Within PBE, Ba5Cd2Sb4O2 in C2/m is found to have a magnetic moment per atom of 0.00 Bohr magnetons per atom.
Within r2SCAN+U, the lithium nickel vanadium oxide LiNiVO4 in Imma (element: Li) is found to have a mean binding energy of the Li of 4.78 eV per atom, a mean voltage for removing all the Li of 4.78 V and a mean voltage of taking out all its Li of 4.78 V.
the nickel zirconium tin sulfide Ni2ZrSnS6 in R3 was studied in r2SCAN, where its magnetic moment per atom equals 0.00 Bohr magnetons per atom.
rhombohedral LaCuO3 was studied in r2SCAN+rVV10, where its V/N equals 11.4 A^3/atom. In the lab, it shows a volume of 11.54 Å³/atom (diffraction).
Within Slack's formula on r2SCAN's elastic constants, the lanthanum gadolinium oxide LaGdO3 in P3m1 is found to have a lattice thermal conductivity at room temperature from the Slack model of 3.3 W m-1 K-1.
Within HSE06, NaGeIO6 in P312 is found to have a calculated smallest direct gap of 4.76 eV.
Cs2PtH4 in I4/mmm was studied in r2SCAN, where its mass per unit volume equals 4.54 g/cm^3, its ΔE vs. competing phases equals -34 meV/atom and its cohesive energy (E_coh) equals 2.82 eV/atom.
Within r2SCAN, Mo2Mn3Al in P63/mmc is found to have a V/N of 13.8 A^3/atom.
the hafnium titanium boride HfTi2B4 in Immm was studied in r2SCAN, where its formation energy equals -0.96 eV/atom.
Y2NbBe4S in R-3m (element: Be) was studied in PBEsol, harmonic, where its PBEsol frequency of the lowest zone-center optical mode (imaginary given as negative) equals 116 cm^-1, its PBEsol maximum zone-center phonon frequency without the nonanalytic term equals 614 cm^-1, its PBEsol-calculated frequency of the lowest-lying cell-doubling phonon (negative for an unstable mode) equals 70 cm^-1, its PBEsol frequency of the most unstable phonon mode (negative, or 0 if no mode is unstable) equals 0 cm^-1, its upper edge of the PBEsol phonon spectrum equals 614 cm^-1 and its average phonon wavenumber in GGA-PBEsol equals 334 cm^-1.
Within r2SCAN, the strontium calcium rhodium arsenide SrCaRh4As4 in P4/mmm is found to have a rigidity modulus of 25 GPa and a Young's modulus E of 67 GPa.
SrLu2O2F4 in P-3m1 was studied in HSE06, where its calculated band gap equals 6.48 eV.